r2SCAN meta-GGA run on BaPbSn₂O₆ [P4/mmm, tetragonal], (001) in-plane biaxial strain of +0.8% finished: calculated minimum direct band gap = 1.927 eV
HSEsol run on ZrVN2 [P4/mmm] finished: calculated band gap Eg = 0.0 eV
DFT (PBEsol) run on GaAl₃O₆ [Cm, monoclinic], +3.6% [100]/[010] shear strain finished: average distance from each atom to its closest neighbor = 1.817 angstrom, smallest first-neighbour distance of aluminum = 1.775 angstrom, maximum first-shell Al–neighbour separation r_max = 2.033 angstrom
DFT (PBE) run on Hg4SSeTe2 [Pmm2] finished: electronic density of states near the Fermi level (within about 0.2 eV) = 0.521 states/eV per atom
DFT (PBEsol) run on Ga₂AlP₃ [P3m1, trigonal] finished: bulk modulus B0 = 85 GPa
GFN1-xTB (tight binding) run on Sn2GeSi5 [Cmm2] finished: bulk modulus B0 = 71 GPa
optB88-vdW run on GaIn₂PAs₂ [P3m1, trigonal] finished: E_f = -0.2 eV per atom
DFT (PBE) run on InYAl2N4 [P-42m] finished: bulk modulus B0 = 144 GPa
r²SCAN+D3(BJ) run on CdMgBr₂I₂ [Pmm2, orthorhombic] finished: calculated band gap Eg = 2.7 eV
PBE+U run on Li2MnO2 [P-3m1] finished: total magnetic moment per atom = 1.0 μB per atom
r2SCAN meta-GGA run on Hf₃Zr₂N₅ [C2/m, monoclinic] finished: electronic density of states near the Fermi level (within about 0.2 eV) = 0.312 states/eV per atom
DFT (PBEsol) run on Li₄Au₂AlPb [R3m, rhombohedral] finished: electronic density of states near the Fermi level (within about 0.2 eV) = 0.277 states/eV per atom
DFT-LDA run on Mo2SeTe3 [P3m1], +1.5% biaxial strain in the (0001) plane finished: calculated band gap Eg = 0.4 eV
MEAM (force field) run on FeCoNi₂ [Pmm2, orthorhombic], -1% strain applied along the [001] axis finished: strain-induced change in total energy = 0.696 meV atom⁻¹, uniaxial stress (tension positive) = -2.013 GPa
DFT (PBEsol) run on SrCaRu₂O₆ [P4/mmm, tetragonal], under 8 GPa pressure (remark: doubtful) finished: total magnetic moment per atom = 0.3 μB per atom
rigid-ion Morse (force field) run on TiSi₂O₆ [C2, monoclinic] finished: atomic volume = 14 Å3/atom
MACE-MPA-0 (machine-learned potential) run on GaAl₂Sb₃ [P3m1, trigonal] finished: atomic volume = 30 Å3/atom
DFT (PBEsol) run on BaAlBO₃F₂ [P-62c, hexagonal], (0001) in-plane biaxial strain of -1% finished: calculated minimum direct band gap = 6.479 eV; vs lab value: unstrained BaAlBO3F2 (P-62c): optical gap 7.52 eV (UV absorption edge)
PW91 run on Fe₂PtPd [Pmm2, orthorhombic] finished: electronic density of states near the Fermi level (within about 0.4 eV) = 0.809 states/eV per atom, spin polarization around the Fermi energy = -45.41 %, largest local spin magnetic moment μ_spin = 3.002 μB
PBE+D3(BJ) run on AlBNP [P-6m2, hexagonal], ε_biax = -2.4% in the (0001) plane, all other strains zero (remark: without LO-TO splitting) finished: highest-frequency Γ mode without LO–TO splitting = 1115 cm^-1
r²SCAN+D3(BJ) run on HfPtTe4 [P2/m] finished: lattice parameter along the a axis = 6.442 angstrom, b = 4.005 angstrom, c = 6.742 angstrom, crystallographic density Dx = 8.439 g/cc, average distance from each atom to its closest neighbor = 2.755 angstrom, conventional unit cell angle β = 91.36 deg
DFT (PBEsol) run on WAl₂ [P6₃/mmc, hexagonal] finished: E_f = 0.4 eV per atom
PET-MAD-S 1.6 (machine-learned potential) run on Hf3ZrCN3 [Pmm2], -2% biaxial strain in the (001) plane finished: atomic volume = 12 Å3/atom
DFT-LDA run on HfSn₃S₈, ultrathin sheet finished: EA = 6.1 eV